Calculated properties

Formula, Symmetry, System, Method, Remark, Highest-frequency Γ mode without LO–TO splitting [cm⁻¹], experiment
Zn₃MgS₂Se₂, P3m1, -, r2SCAN, without LO-TO splitting, 368, -
zinc-blende HgSe, -, -, LDA, without LO-TO splitting, 134, highest zone-centre phonon = 132 cm⁻¹ (far-infrared reflectivity)
wurtzite MgO, P63mc, -, PBE, without LO-TO splitting, 522, "MgO (rocksalt, Fm-3m): highest zone-centre phonon = 396 cm⁻¹ (single crystal, 300 K, infrared spectroscopic ellipsometry)"
AlBiPAs, P3m1, lattice parameters set to InAlPAs values, PBE, without LO-TO splitting, 411, -
Ti₂LaNaO₆, I4̄2m, -, PBEsol, without LO-TO splitting, 818, -
B2 CdTm, -, -, r2SCAN, without LO-TO splitting, 111, -
TiW, Pm-3m, "+1% biaxial strain in the (001) plane, other dimensions held", EAM (force field), without LO-TO splitting, 243, -
Cu₂CdMg₃Te₆, Pm, -, SevenNet-l3i5 (machine-learned potential), without LO-TO splitting, 246, -